Compound	Symmetry	System	observed	Functional	Remark	Result
triclinic Sc15WSi32	P1	-	-	BEEF-vdW	-	N(E) within ~0.4 eV of E_F 0.369 states/eV per atom
tetragonal ScTiCu4Al2	P4/mmm	neutral scandium-on-copper antisite defect, 32-atom simulation cell	-	HSE06	-	N(E) within ~0.4 eV of E_F 0.318 states/eV per atom
SrMg4Zn	Pmma	neutral Mg-on-Sr antisite, 48-atom cell	-	r2SCAN	-	N(E) within ~0.4 eV of E_F 0.443 states/eV per atom
tetragonal TiFe2Al	P4/mmm	neutral missing titanium atom, 32-atom simulation cell	-	r2SCAN	doubtful	N(E) within ~0.4 eV of E_F 0.618 states/eV per atom; spin polarization around the Fermi energy -10.10 %; total spin magnetic moment of the cell 19.96 μ_B; maximum spin magnetic moment on a single atom 2.515 μ_B
monoclinic Ti2Ta2Co4Al5Ni3	Cm	-	-	BEEF-vdW	-	N(E) within ~0.4 eV of E_F 0.779 states/eV per atom
cubic Pd3Sn2S2	I213	neutral tin self-interstitial, 28-atom simulation cell	-	PBEsol	-	N(E) within ~0.4 eV of E_F 0.374 states/eV per atom
Y2IrRh3Ge4	C222	Pb substituting for Ge (next to 1 Ge and 4 Rh), 1 in 12	-	r2SCAN+rVV10	-	N(E) within ~0.4 eV of E_F 0.425 states/eV per atom
tetragonal Ta4MoCr	P4/mmm	-	-	LDA	-	N(E) within ~0.4 eV of E_F 1.033 states/eV per atom
monoclinic Ca3Pt2Rh2Ge4	C2/m	silicon atom occupying a germanium lattice site (3-fold site), 1 out of 12	-	HSE06	-	N(E) within ~0.4 eV of E_F 0.301 states/eV per atom
monoclinic ordered TaSe1.5S1.5	Pm	-	-	r2SCAN+D3(BJ)	-	N(E) within ~0.4 eV of E_F 0.173 states/eV per atom; mixing enthalpy with respect to P21/m TaSe3 and P21/m TaS3 10.72 meV/atom
trigonal HfZr3Sb2P2	P3m1	neutral missing hafnium atom, 32-atom simulation cell	-	MS-PBEl	-	N(E) within ~0.4 eV of E_F 0.449 states/eV per atom
Sc7CBr12	R3	S substituting for Br (site 3 of 4), 1 in 24	-	PBEsol	-	N(E) within ~0.4 eV of E_F 0.427 states/eV per atom
orthorhombic TaNb2	Cmmm	-	-	HSE06	-	N(E) within ~0.4 eV of E_F 1.159 states/eV per atom
tetragonal Mg3Sc2Au2Zn	P-4m2	nickel atom occupying a zinc lattice site, 1 out of 4	-	r2SCAN	-	N(E) within ~0.4 eV of E_F 0.470 states/eV per atom
cubic Ba2CuPoO6	Fm-3m	neutral missing polonium atom, 40-atom simulation cell	-	PBEsol	-	N(E) within ~0.4 eV of E_F 0.684 states/eV per atom
monoclinic NbMo3S3Se5	Cm	chlorine atom occupying a sulfur lattice site (next to 2 Mo and 1 Nb), 1 out of 6	-	LDA	-	N(E) within ~0.4 eV of E_F 0.214 states/eV per atom
manganese aluminum boride MAB phase	-	-	ordered moment 0.71 μB (for Mn, 1.6 K, neutron powder diffraction)	HSE06	doubtful: it relaxed to a cell whose proportions differ from the given one's by over 8%	N(E) within ~0.4 eV of E_F 0.231 states/eV per atom; spin polarization around the Fermi energy -8.04 %; maximum spin magnetic moment on a single atom 3.333 μ_B
rhombohedral Ti6V7	R-3m	neutral missing titanium atom (14-fold site), 52-atom simulation cell	-	r2SCAN	-	N(E) within ~0.4 eV of E_F 1.708 states/eV per atom
trigonal Pd2Ni2AgIn5	P3m1	neutral missing indium atom (site 5 of 5), 30-atom simulation cell	-	LDA	-	N(E) within ~0.4 eV of E_F 0.513 states/eV per atom
orthorhombic PuOsB4	Cmmm	ruthenium atom occupying an osmium lattice site, 1 out of 4	-	PBEsol	not the ground state	N(E) within ~0.4 eV of E_F 0.857 states/eV per atom; spin polarization around the Fermi energy 70.91 %; total spin magnetic moment of the cell 18.08 μ_B; maximum spin magnetic moment on a single atom 4.131 μ_B
ZrAuIn	P63/mmc	neutral Zr-on-Au antisite, 36-atom cell	-	HSE06	-	N(E) within ~0.4 eV of E_F 0.426 states/eV per atom
IrCo2Al4	R-3m	-	-	optB88-vdW	-	N(E) within ~0.4 eV of E_F 0.576 states/eV per atom
La2PdAs2	P63/mmc	-	-	HISS	-	N(E) within ~0.4 eV of E_F 0.131 states/eV per atom
monoclinic Pt3NiAl2	C2/m	silver atom occupying a platinum lattice site (next to 6 Al, 2 Ni and 4 Pt), 1 out of 18	-	PBEsol	-	N(E) within ~0.4 eV of E_F 0.389 states/eV per atom